Computed values

Formula	Symmetry	Case	Method	Remark	Result	measured
BGaPSb	P3m1, trigonal	-	PET-MAD-S 1.6 (machine-learned potential)	without LO-TO splitting	highest phonon wavenumber at q = 0 (without LO–TO splitting) 671 cm-1	-
hcp yttrium	-	-	PBE+rVV10L	-	atomic volume 32.3 A^3/atom	volume = 33.18 Å³/atom (diffraction)
zinc blende indium phosphide	-	(001)-plane biaxial strain: +0.75%	RPBE	-	average electron effective mass 0.03 m₀	unstrained InP (F-43m): electron mass = 0.077 m_e (at Γ)
ordered Ba₀.₂₅Sr₀.₇₅O	Pm3̄m, cubic	-	HSE	doubtful: it includes the strain energy of another functional's geometry	ΔH_mix relative to SrO (Fm3̄m) and BaO (Fm3̄m) 37.73 meV atom⁻¹	-
NbRu₂Ti	P4/mmm, tetragonal	-	GGA-PBE	-	DOS near EF (about ±0.2 eV) 0.808 states/eV per atom; average electron speed at the Fermi level 3.362 10⁵ m/s	-
ordered CdS₀.₅Te₀.₅	P4̄m2, tetragonal	-	GGA-PBEsol	-	unit-cell edge length a 4.370 Å; unit-cell parameter c 6.141 Å; mass density 5.446 g/cm3; mean NN distance 2.621 Å	-
GaIn₂Sb₃	I4̄m2, tetragonal	-	GGA-PBEsol	without LO-TO splitting	highest phonon wavenumber at q = 0 (without LO–TO splitting) 200 cm-1	-
InAl2NAs2	I-4m2	-	PET-OMat-S+D3(BJ) (machine-learned potential)	-	lowest optical phonon frequency at Γ (imaginary shown as negative) 52.86 cm-1	-
wurtzite zinc oxide	P6₃mc, hexagonal	uniaxial strain ε = +2% along [0001]	PBEsol+D3	-	atomic volume 11.7 A^3/atom	unstrained ZnO (P63mc): volume = 11.90 Å³/atom (298 K, diffraction)
Ta3Ni	Pm-3m	-	GGA-PBE	-	atomic volume 16.6 A^3/atom	-
ordered HgTe₀.₇₅S₀.₂₅	P4̄3m, cubic	-	GGA-PBEsol	-	G_VRH 11.41 GPa; Young's modulus (Voigt–Reuss–Hill average) 31.59 GPa; largest normal-mode wavenumber at the simulation cell's Brillouin-zone center 217.5 cm-1; ΔH_mix relative to HgTe (F4̄3m) and HgS (F4̄3m) 22.43 meV atom⁻¹; νH 0.384; longitudinal sound velocity vl (polycrystalline) 2.775 km/s	-
B2 AuY	Pm3̄m, cubic	-	GGA-PBEsol	-	atomic volume 22.3 A^3/atom	volume = 22.54 Å³/atom (diffraction)
bcc sodium	-	(110)-plane biaxial strain: +1%	GGA-PBEsol	-	electrical resistivity at 300 K 3.7 μΩ-cm	unstrained Na (bcc, Im-3m): resistivity = 4.2 μΩ cm (273 K)
lime (calcium oxide)	-	at 16 GPa	PBE0@PBE	-	theoretical direct band gap 6.662 eV	CaO (NaCl structure, Fm-3m) at ambient pressure: smallest direct gap = 6.88 eV (2 K, at X)
diyttrium carbide	R3̄m, rhombohedral	(0001)-plane biaxial strain: +4.5%	r²SCAN	-	DOS near EF (about ±0.2 eV) 0.800 states/eV per atom; average electron speed at the Fermi level 1.787 10⁵ m/s; ΔE vs. the undeformed cell 51.70 meV atom⁻¹; ⟨σ∥⟩ (tension positive) 7.472 GPa	-
zinc blende cadmium telluride	-	(001)-plane biaxial strain: -1%	GGA-PBEsol	-	mass density 5.865 g/cm3; mean NN distance 2.805 Å; shortest Te nearest-neighbour distance 2.805 Å; maximum first-shell bond length around tellurium 2.805 Å; lattice strain Δd/d0 of the (001) planes 1.344 %	unstrained CdTe (cubic, F-43m): density = 5.86 g/cm³